CaZrPd4Bi2 in R-3m was studied in PET-MAD-S 1.6 (machine-learned potential), where its formation energy equals -0.62 eV/atom.

Fe5Mo3 in Im-3m was studied in EAM (force field), where its incompressibility equals 202 GPa.

Within GGA-PBEsol, γ-TiAl in P4/mmm (+1% uniaxial strain along [100]) is found to have a frequency of the lowest Γ-point optical mode (negative values denote imaginary frequencies) of 271.1 cm⁻¹.

monoclinic Al$_2$Sc$_4$InYN$_8$ in Cm was studied in PET-MAD-S 1.6 (machine-learned potential), where its frequency of the lowest Γ-point optical mode (negative values denote imaginary frequencies) equals 109.4 cm⁻¹.

Pb2HfTiO6 in Pmm2 (+1.6% biaxial strain in the (001) plane, other dimensions held) was studied in PBE+U (remark: doubtful), where its hole eff. mass (directional harmonic avg.) equals 0.611 m_0.

Within MACE-MPA-0 (machine-learned potential), monoclinic Zn$_2$Cd$_2$MgO$_5$ in C2/m (uniaxial strain ε = -1.5% along [100]) is found to have an energy difference ΔE with respect to the unstrained lattice of 1.192 meV per atom and a uniaxial normal stress (compression negative) of -2.230 GPa.

tetragonal InBP$_2$ in P$\bar{4}$m2 (+3% (001) biaxial strain, out-of-plane dimension fixed) was studied in HSE, where its calculated energy gap equals 1.13 eV.

Within PBE+U, cubic Au$_3$Gd$_3$As$_4$ in I$\bar{4}$3d is found to have a largest atomic spin magnetic moment of 6.900 Bohr magnetons.

Within MACE-MPA-0 (machine-learned potential), Cr4CN3 in Cmmm is found to have an average volume per atom of 8.2 Å3/atom.

Within LDA, hexagonal ordered Ge$_{0.75}$Si$_{0.25}$ in P6$_3$mc is found to have a formation energy of 0.02 eV/atom.

Within GGA-PBE, BaCaTi2O6 in Pmm2 (+1.5% uniaxial strain along [010]) is found to have an energy difference ΔE with respect to the unstrained lattice of 1.420 meV per atom and a uniaxial normal stress (compression negative) of 2.230 GPa.

Within GGA-PBE, tetragonal Hf$_3$BC$_2$ in I4/mmm (under an applied pressure of 8 GPa) is found to have an electronic density of states near the Fermi level (within about 0.2 eV) of 0.262 states/eV per atom.

Within PET-OMat-S (machine-learned potential), tetragonal Co$_6$ZrHfB in P4mm (ε$_{biax}$ = -3.6% in the (100) plane) is found to have an average volume per atom of 11.5 Å3/atom.

monoclinic ordered Ge$_{0.1875}$Si$_{0.8125}$ in Cm (ε$_{biax}$ = +0.8% in the (001) plane) was studied in HSE06@PBE, where its calculated direct gap E$_g$,dir equals 1.424 eV.

KLaTiO4 in P4/nmm was studied in B3LYP, where its calculated direct gap E$_g$,dir equals 4.481 eV. Measurements on KLaTiO4 (P4/nmm) find a band gap of 4.09 eV (powder).

B2 NiSi in Pm-3m was studied in BLYP, where its formation energy equals 0.00 eV/atom. Measurements on NiSi (Pnma) find a formation enthalpy of -86.3 kJ/mol.

Within LDA, VSe2 in P-3m1 is found to have a formation energy of -0.74 eV/atom.

tetragonal PdSrO$_2$ in P4/mmm was studied in AM05 (remark: doubtful), where its electronic density of states near the Fermi level (within about 0.4 eV) equals 0.453 states/eV per atom.

tetragonal NiBa$_2$Cl$_4$I$_2$ in I4/mmm was studied in MACE-MPA-0 (machine-learned potential), where its frequency of the lowest Γ-point optical mode (negative values denote imaginary frequencies) equals -27.39 cm⁻¹.

Within SevenNet-l3i5 (machine-learned potential), PbSi4C5 in R3m is found to have a frequency of the lowest Γ-point optical mode (negative values denote imaginary frequencies) of 76.93 cm⁻¹.

Ga3AlN4 in Pm (at 15 GPa) was studied in MACE-MPA-0 (machine-learned potential), where its average volume per atom equals 10.6 Å3/atom.

tetragonal In$_4$Au$_3$ in I4/mmm was studied in GGA-PBEsol, where its formation energy equals -0.08 eV/atom.

cubic Mo$_3$TaC$_4$ in Pm$\bar{3}$m was studied in GGA-PBEsol, where its electronic density of states near the Fermi level (within about 0.2 eV) equals 0.552 states/eV per atom, its Hill shear modulus equals 186.9 GPa, its VRH Young's modulus equals 476.9 GPa, its C11 equals 737.5 GPa, its C12 equals 162.9 GPa and its C44 equals 139.2 GPa.

Within GGA-PBE, tetragonal CoMnNa$_2$As$_2$ in P$\bar{4}$m2 (remark: doubtful: it includes the strain energy of another functional's geometry) is found to have a formation energy of -0.33 eV/atom.